First-principles data

| Formula | Symmetry | measured | Method | Remark | Result |
|---|---|---|---|---|---|
| orthorhombic Cu₂MgSiSe₄(010)/cubic PbSe(111) interface | - | - | r2SCAN+rVV10 with HSE06 band edges | - | valence offset (film less substrate) -1.39 eV; conduction offset (film less substrate) 0.419 eV |
| film of monoclinic Ni₃Sn₄(100) on tetragonal AgGaS₂(110) | - | - | r2SCAN+rVV10 with HSE06 band edges | this method failed a lab check: a barrier's change between two metals on one substrate | electron barrier 1.08 eV; hole barrier 1.19 eV |
| cubic Cu(111) grown on cubic MnO(100) | - | - | r2SCAN+rVV10 | - | shortest distance across 2.33 Å; interface dipole 1.45 eV |
| Ga₀.₅Al₀.₅N/Ga₀.₁₂₅Al₀.₈₇₅N interface, (0001) orientation, at the in-plane lattice constant of AlN | - | - | HSE06 with spin–orbit coupling | this method failed a lab check: barrier for holes | hole barrier from the first layer into the second 0.405 eV |
| Sn₀.₀₉₃₇₅Ge₀.₉₀₆₂₅/Cd₀.₁₈₇₅Zn₀.₈₁₂₅Se interface, (110) orientation, at the in-plane lattice constant of Ge | - | - | HSE06 with spin–orbit coupling | - | hole barrier from the first layer into the second 1.64 eV; calculated first layer's gap 0.364 eV; calculated second layer's gap 2.07 eV |
| Li | Im-3m | volume = 21.63 Å³/atom (293 K, diffraction) | r²SCAN | - | volume 21 Å³/atom |
| Pnnm RuP2(010) on Cm ScAl3N4(010) [wurtzite (11-20)] | - | - | r2SCAN+rVV10 | - | work of separation 1.72 J/m²; shortest distance across 1.71 Å; interface dipole 2.06 eV |
| hexagonal Cd(0001) grown on orthorhombic SrCaGe(100) | - | - | r2SCAN+rVV10 | - | shortest distance across 2.89 Å; interface dipole 2.04 eV |
| LaVN₃ | P1, triclinic | - | HSE06 | - | calculated band gap 1.6 eV |
| tetragonal Sr₄P₂O(001)/cubic CdO(100) interface | - | - | r2SCAN+rVV10 with HSE06 band edges | - | valence offset (film less substrate) 1.34 eV; conduction offset (film less substrate) 2.37 eV |
| cubic ErAs(100) grown on tetragonal ZrAl₃(001) | - | - | r2SCAN+rVV10 | - | work of separation 2.19 J/m²; shortest distance across 2.71 Å; contact potential -0.134 eV |
| indium monosulfide | Pnnm, orthorhombic | formation enthalpy = -138.1 kJ/mol (298.15 K) | r²SCAN | - | energy of formation -0.7 eV/atom |